Crystal; Space group; System; Functional; Remark; Result; experiment
rhombohedral Na3LuCl6; R-3, rhombohedral; neutral interstitial chlorine, 30-atom host supercell, chemical potentials taken from the elemental phases; HSE06; doubtful: it includes the strain energy of another functional's geometry; defect formation energy 0.98 eV; -
hexagonal Ba3CaRu2O9; P6_3/mmc, hexagonal; -; HSE06; "not the ground state; doubtful: it includes the strain energy of another functional's geometry"; ΔE_f -2.13 eV per atom; -
rhombohedral NiGaO3; R-3, rhombohedral; (100) surface, d_slab = 8.2 Å; HSE06; -; theoretical energy gap 1.45 eV; -
Tl3In5Te4; P3m1; -; PET-OMAD-S (machine-learned potential); -; ΔE_f -0.19 eV per atom; -
Ba2In5Al3; P-4m2; neutral Al vacancy (5-fold site), 30-atom cell; r2SCAN; -; "average outward movement of the atoms coordinating the defect site -0.216 Å; maximum displacement of a host atom from its unrelaxed position 0.437 Å"; -
ZrPtSSe3; Cm; sheet, 1 layer; HSE06+D3; doubtful; ionisation energy 5.90 eV; -
orthorhombic VMo; Pmmn, orthorhombic; tantalum replacing vanadium (next to 8 Mo and 6 V), 12.5% Ta substitution; r2SCAN; -; DOS within ~0.4 eV of E_F 0.834 states/eV per atom; -
orthorhombic LiAlSi2O6; C222, orthorhombic; mercury replacing aluminum, sublattice concentration 1/4; optB88-vdW; doubtful: it includes the strain energy of another functional's geometry; substitutional energy 8.98 eV; -
aluminate sodalite Cd4Al6O12S; -; neutral cadmium monovacancy, 46-atom supercell; DD-r2SCANH; -; "theoretical largest gap near E_F 2.334 eV; theoretical HOMO-LUMO gap 1.696 eV; net spin magnetization integrated over the cell 2 Bohr magnetons; largest atomic spin magnetic moment 0.566 Bohr magnetons"; -
cubic Ba4SrSn3O12; Im-3m, cubic; neutral oxygen monovacancy (next to 1 Sn), 40-atom host supercell, chemical potentials taken from the elemental phases; MS1; doubtful: it includes the strain energy of another functional's geometry; defect formation energy -0.36 eV; -
cubic ScHf3N4; Pm-3m, cubic; neutral nitrogen monovacancy (next to 4 Hf and 2 Sc), 32-atom host supercell, chemical potentials taken from the elemental phases; r2SCAN; doubtful; defect formation energy 4.25 eV; -
monoclinic Ti10VSb5; C2, monoclinic; -; PBEsol; -; DOS within ~0.4 eV of E_F 1.003 states/eV per atom; -
Mg6SSe5; P31m; -; PBEsol; -; volume 25.5 Å³ per atom; -
Ru2PtAg; R3m; (11-20) surface, 8.1 Å film; r2SCAN; -; γ_surf 2.22 J m-2; -
Ta2PdS6; C2/m; Ir substituting for Ta, 1 in 6; rev-vdW-DF2; -; DOS within ~0.4 eV of E_F 0.168 states/eV per atom; -
monoclinic ZnAl2SnN4; Pm, monoclinic; neutral tin monovacancy, 32-atom supercell; PBEsol; doubtful: the moment doesn't fit the electron count, so bands are partly filled on this k-mesh; "theoretical largest gap near E_F 0.904 eV; theoretical HOMO-LUMO gap 0.000 eV"; -
LaFeF6; Fm-3m; (001) surface, 8.5 Å film; HSE12; -; net magnetization 0.62 μ_B/atom; -
tetragonal Y4CNO2; I4/mmm, tetragonal; neutral yttrium monovacancy (next to 1 C, 1 N and 4 O), 32-atom supercell; r2SCAN; -; DOS within ~0.4 eV of E_F 0.108 states/eV per atom; -
NiB; Cmcm; -; r2SCAN+rVV10; -; DOS within ~0.4 eV of E_F 0.288 states/eV per atom; -
tetragonal Nb5Se4; I4/m, tetragonal; silver replacing niobium (7-fold site), sublattice concentration 1/15; r2SCAN+SOC; -; DOS within ~0.4 eV of E_F 0.456 states/eV per atom; -
SnMoTe4; P-6m2; neutral Sn-on-Te antisite (next to 3 Sn), 24-atom cell, from the pure elements; r2SCAN+rVV10; doubtful; defect formation energy -0.20 eV; -
monoclinic Cs2CdI4 (cesium tetraiodocadmate); P2_1/m, monoclinic; gallium replacing cadmium, sublattice concentration 1/4; PBEsol; -; substitutional energy 1.07 eV; -
tetragonal ordered Cd0.5Zn0.5S; I-4m2, tetragonal; tellurium replacing sulfur (next to 2 Cd and 2 Zn), sublattice concentration 1/16; MS-B86bl; doubtful: it includes the strain energy of another functional's geometry; substitutional energy 0.74 eV; -
tetragonal GdCo2B2; I4/mmm, tetragonal; (101) surface, d_slab = 9.9 Å; r2SCAN; doubtful; workfunction 4.83 eV; -
LaPd2Ga; R-3m; (11-20) surface, 8.8 Å film; WC; doubtful: it includes the strain energy of another functional's geometry; γ_surf 1.24 J m-2; -
tetragonal Ba2MgAu4Si3; P-4m2, tetragonal; neutral interstitial nitrogen, 40-atom supercell; HLE17; -; DOS within ~0.4 eV of E_F 0.378 states/eV per atom; -
VMo3; -; (010) film, about 9 Å thick ({110} on the underlying cubic axes), with Nb for the outermost V; HSE06; -; workfunction 4.71 eV; -
tetragonal YRhAl5; P4/mmm, tetragonal; neutral interstitial helium, 56-atom supercell; r2SCAN+rVV10+SOC; doubtful; DOS within ~0.4 eV of E_F 0.226 states/eV per atom; -
monoclinic PtTe2 (platinum ditelluride); C2/m, monoclinic; -; rVV10; -; volume 28.2 Å³ per atom; PtTe2 (P-3m1): volume = 24.43 Å³/atom (diffraction)
monoclinic HfTiSe3Te; P2_1/m, monoclinic; tantalum replacing titanium, sublattice concentration 1/4; optB88-vdW; doubtful: it includes the strain energy of another functional's geometry; substitutional energy 1.12 eV; -
β-magnesium silicide; -; tin replacing silicon, sublattice concentration 1/16; PBEsol; -; substitutional energy -0.01 eV; -
monoclinic Sn3S2Se4; C2/m, monoclinic; -; LDA; doubtful; m_e* 0.26 m_0; -